DFT results

According to DFT-PBEsol, a neutral Al vacancy in La3TiAl2O9 (Cmmm) (30-atom cell, from the pure elements) has a formation enthalpy of 5.92 eV.
According to r2SCAN+SOC, a neutral Mg-on-Ba antisite in BaMgAu (P31m) (27-atom cell, from the pure elements) (remark: doubtful: it includes the strain energy of another functional's geometry) has a formation enthalpy of 0.71 eV.
According to SG4, a neutral Al-on-Ti antisite defect (site 1 of 2) in Ti4AlAsN2 (P-6m2) (32-atom simulation cell) has a density of states within about 0.4 eV of the Fermi energy of 0.449 states/eV per atom.
At the r2SCAN+SOC level, Rh-site Au in YRhBi2 (C2/m) (site fraction 1/8) (remark: doubtful: the cells may differ in a second way, such as a distortion that only some of them made, so their differences needn't come from the stated change) shows a density of states within about 0.4 eV of the Fermi energy of 0.518 states/eV per atom.
According to DFT-r2SCAN, vanadium-site W in zircon-type scandium vanadate (I41/amd) (site fraction 1/6) has a calculated largest spacing between adjacent energy levels near the Fermi level of 3.133 eV and a calculated E_LUMO − E_HOMO of 0.000 eV. When undoped ScVO4 (I41/amd) is measured, the optical gap is 3.49 eV (77 K, lowest band of the luminescence excitation spectrum).
According to mBEEF, MoPt3(1 0 0) surface (I4/mmm) (3.9 Å thick layer) has a workfunction of 5.68 eV.
At the SOGGA level, Mo substituting for Ti in D022 TiAl3 (I4/mmm) (1 in 9) shows a density of states within about 0.4 eV of the Fermi energy of 0.401 states/eV per atom.
At the DFT-r2SCAN level, a neutral Hg self-interstitial in Cd5Hg2Se7 (P1) (28 atoms per supercell, pure elements as reference) shows a formation enthalpy of 2.06 eV.